Task: estimate the PET-MAD-S 1.6 (machine-learned potential) result for Au6La2Tl in P-3m1.
Answer: enthalpy of formation -0.57 eV per atom

Q: What does HSE give for In6S7 in P21/m (+1.6% uniaxial strain along [010], other dimensions held)?
A: The computed min. direct gap is 0.877 eV.
As measured, unstrained In6S7 (P21/m) has a band gap of 0.75 eV (intrinsic dark conductivity).

Task: estimate the PET-OMat-S (machine-learned potential) result for C6Cu3FeN6 in P-31m (-1.5% biaxial strain in the (11-20) plane).
Answer: volume 17.4 Å3/atom

Q: What does MEAM (force field) give for Co3Al2 in P4/mmm (+0.5% biaxial strain in the (001) plane)?
A: The E_strained − E_unstrained is 0.474 meV atom⁻¹ and the avg. in-plane stress (+ = tension) is 1.299 GPa.

Q: What does mBEEF give for Cu3Ga in Fm-3m?
A: The volume is 12.1 Å3/atom.

Task: estimate the PET-OMat-S+D3(BJ) (machine-learned potential) result for IrO10Si4 in P4/ncc (remark: without LO-TO splitting).
Answer: ω_max(Γ) 1188 cm-1

Q: What does DFT-LDA give for PuIn2 in Fd-3m?
A: The maximum spin magnetic moment on a single atom is 5.337 μB, the Poisson's ratio from the Hill-averaged bulk and shear moduli is 0.335, the speed of sound (longitudinal, polycrystalline) is 3.109 km/s, the polycrystalline shear wave velocity is 1.548 km/s and the θ_D from the mean sound velocity is 180.4 K.

Task: estimate the PET-MAD-S 1.6+D3(BJ) (machine-learned potential) result for Ge3N8Si3 in R3.
Answer: second-order elastic constant C44 116.5 GPa, Poisson's ratio from the Hill-averaged bulk and shear moduli 0.271, hardness (Vickers, empirical estimate) 20.15 GPa, speed of sound (longitudinal, polycrystalline) 9.428 km/s, polycrystalline shear wave velocity 5.283 km/s and θ_D from the mean sound velocity 805.2 K

Task: estimate the MS1 result for IrSi2U in Immm.
Answer: net magnetization 0.44 μB/atom

Task: estimate the HSE result for MoNbO6Ti in P-31c (remark: not the ground state).
Answer: computed band gap 1.33 eV

Task: estimate the AM05 result for Ge3Pt2 in P63/mmc.
Answer: electronic DOS in a window of about ±0.2 eV centered on the Fermi energy 0.363 states/eV per atom

Q: What does OFR2 give for AlV2 in I4/mmm?
A: The electronic DOS in a window of about ±0.2 eV centered on the Fermi energy is 0.878 states/eV per atom and the mean Fermi speed is 2.848 10⁵ m/s.